Calculated properties

PBE run on rock-salt tantalum carbide, [111] axis strained uniaxially by +1% finished: average volume per atom = 11 Å^3/atom [experiment: unstrained TaC (Fm-3m): volume 11.04 Å³/atom (diffraction)]
PBE run on Ba₂SbVO₆ (No. 123), magnetic ordering: ferromagnetic finished: average volume per atom = 14 Å^3/atom
LDA run on InAgO (C2/m) finished: N(E) within ~0.4 eV of E_F = 0.185 states/eV per atom
MACE-MPA-0 (machine-learned potential) run on ZrGeSi₄N₈ (No. 6) finished: average volume per atom = 12 Å^3/atom
SCC-DFTB (tight binding) run on hexagonal diamond silicon, (0001) biaxial strain, ε = +2.4% finished: average volume per atom = 21 Å^3/atom [experiment: unstrained Si (Fd-3m): volume 20.02 Å³/atom (298 K, diffraction)]
SCAN run on Ca₂TiSnO₆ (No. 123) (remark: doubtful) finished: conduction-band effective mass = 0.71 m_0
GFN1-xTB (tight binding) run on InAlPAs (R3m) (remark: without LO-TO splitting) finished: maximum zone-center phonon frequency (no LO-TO splitting) = 384 cm-1
PBEsol run on LiSe₄Br, two-dimensional structure (remark: doubtful) finished: N(E) within ~0.2 eV of E_F = 0.446 states/eV per atom
PET-OMat-S (machine-learned potential) run on AuFeV2O7 (C2), +1% biaxial strain in the (001) plane finished: average volume per atom = 14 Å^3/atom
PBEsol run on ordered Mg₀.₂₅Cd₀.₅Zn₀.₂₅S (No. 156), (0001) biaxial strain, ε = +1% finished: static dielectric constant = 9
PET-MAD-S 1.6 (machine-learned potential) run on ordered InP₀.₃₇₅As₀.₂₅Sb₀.₃₇₅ (No. 156) finished: elastic modulus C44 = 20.68 GPa, isotropic Poisson ratio (VRH) = 0.301, estimated Vickers hardness (empirical correlation) = 3.697 GPa, longitudinal sound velocity v_l (polycrystalline) = 4.010 km s⁻¹, polycrystalline shear wave velocity = 2.141 km s⁻¹, elastic-constant Debye temperature T_D = 230.0 K
PBE run on BeAu₄O₆ (No. 166) finished: orientationally averaged effective hole mass (harmonic average) = 1.286 m_0
PBEsol run on Ga3P2As (P3m1), -1.6% biaxial strain in the (0001) plane finished: orientationally averaged effective hole mass (harmonic average) = 0.176 m_0, strain energy = 6.574 meV per atom, half-trace of the in-plane stress tensor (compression negative) = -3.111 GPa
PBEsol run on KCs3BrICl2 (P4/mmm) finished: average volume per atom = 45 Å^3/atom
SevenNet-l3i5 (machine-learned potential) run on Pd₃Ru₂NiSi₃ (No. 6) finished: bulk modulus B = 217 GPa
HSE06@PBE run on rock-salt sodium fluoride, (001) biaxial strain, ε = -1% finished: computed band gap = 8.8 eV [experiment: unstrained NaF (Fm-3m): band gap 11.5 eV]
PBE run on Cu (copper) finished: average volume per atom = 12 Å^3/atom [experiment: volume 11.49 Å³/atom (180 K, diffraction)]
PET-MAD-S 1.6 (machine-learned potential) run on Bi2InSb3S9, sheet finished: heat of formation = -0.4 eV per atom
HSE06@PBE run on GeSi₂N₄ (No. 6) finished: computed band gap = 5.2 eV
PBEsol run on C14 ScFe₂ (No. 194), (101̄0) biaxial strain, ε = -3% finished: c = 7.684 angstrom, crystallographic density D_x = 6.775 g cm⁻³, mean distance to the closest neighbouring atom = 2.477 angstrom, smallest first-neighbour distance of iron = 2.301 angstrom, longest Fe bond length in the first coordination shell = 2.467 angstrom, lattice strain perpendicular to the (101̄0) planes = 2.268 % [experiment: unstrained ScFe2 (C14 MgZn2 type, P63/mmc): a = 4.953, c = 8.093 Å (polycrystal, X-ray diffraction)]
PET-OMat-S (machine-learned potential) run on 2H-silicon carbide (No. 186), +1.5% (0001) biaxial strain, out-of-plane dimension fixed (remark: without LO-TO splitting) finished: maximum zone-center phonon frequency (no LO-TO splitting) = 790 cm-1 [experiment: unstrained SiC (3C (zinc blende), F-43m): highest zone-centre phonon 797.5 cm⁻¹ (292 K, FTIR reflectance)]
PET-OMat-S (machine-learned potential) run on Ti2MoAlC2 (P63mc), -2% biaxial strain in the (11-20) plane finished: strain energy = 12.69 meV per atom, half-trace of the in-plane stress tensor (compression negative) = -8.421 GPa
rev-vdW-DF2 run on YGaAl₄N₆ (No. 8), (001) biaxial strain, ε = +1% finished: computed band gap = 2.7 eV
PBE run on WS₂ (tungsten disulfide), two-dimensional structure, under an in-plane biaxial strain of +1% finished: strain energy = 3.186 meV per atom, mean normal membrane stress (tension positive) = 1.701 N/m
PBE run on CaCd₂As₂ (No. 164), (0001) biaxial strain, ε = -1% finished: strain energy = 2.075 meV per atom, half-trace of the in-plane stress tensor (compression negative) = -1.192 GPa
r²SCAN+D3(BJ) run on ZrPtSi (No. 62) finished: average volume per atom = 16 Å^3/atom [experiment: volume 16.17 Å³/atom (295 K, diffraction)]
PBEsol run on PtNiSi2 (Pmn21), at 9 GPa finished: cell parameter a = 3.450 angstrom, lattice parameter b = 5.265 angstrom, c = 5.659 angstrom, crystallographic density D_x = 10.01 g cm⁻³, mean distance to the closest neighbouring atom = 2.314 angstrom, smallest first-neighbour distance of silicon = 2.312 angstrom
LDA run on BaPbZr2O6 (Pmm2), -3% biaxial strain in the (001) plane finished: conduction-band effective mass = 0.65 m_0
PBEsol run on PbGe4Se3Te2 (R3m), +2.4% biaxial strain in the (0001) plane (remark: doubtful) finished: conduction-band effective mass = 0.17 m_0
PBEsol run on YSc₂InN₄ (No. 160), (0001) biaxial strain, ε = -3.6% finished: cell parameter a = 3.164 angstrom, c = 32.26 angstrom, crystallographic density D_x = 6.229 g cm⁻³, mean distance to the closest neighbouring atom = 2.247 angstrom, smallest first-neighbour distance of indium = 2.276 angstrom, longest In bond length in the first coordination shell = 2.299 angstrom
HSEsol run on ReSbBr (No. 187) finished: net spin moment = 0.5 μB/atom
WC run on Ag2TaNbO6 (R-3) finished: conduction-band effective mass = 0.43 m_0